First-principles data

Formula & Space group & System & Theory & V/N [Å³/atom] & measured \\
\hline
tetragonal Ta$_5$V & P4/mmm, no. 123 & -3% uniaxial strain along [110] & r2SCAN+D3(BJ)-ATM & 17.0 & - \\
cubic SrHfIrAl & F-43m, no. 216 & - & r²SCAN & 19.1 & - \\
Ag4In & I4/m & - & PET-OMAD-S (machine-learned potential) & 17.5 & - \\
monoclinic YSc$_2$In$_3$Se$_6$ & C2/m, no. 12 & - & r²SCAN & 26.5 & - \\
Ca2Ta2O7 & Fd-3m & -1.5% uniaxial strain along [111] & HSE & 12.8 & unstrained Ca2Ta2O7 (Fd-3m): volume 12.67 Å³/atom (diffraction) \\
orthorhombic ordered Zn$_{0.5}$Cd$_{0.25}$Hg$_{0.25}$S$_{0.75}$Se$_{0.25}$ & Amm2, no. 38 & - & r2SCAN-L & 23.5 & - \\
tetragonal ordered InP$_{0.25}$As$_{0.5}$Sb$_{0.25}$ & I-4, no. 82 & - & GGA-PBEsol & 29.0 & - \\
rhombohedral BaPbTe$_2$ & R-3m, no. 166 & - & PET-OMAD-S (machine-learned potential) & 37.8 & - \\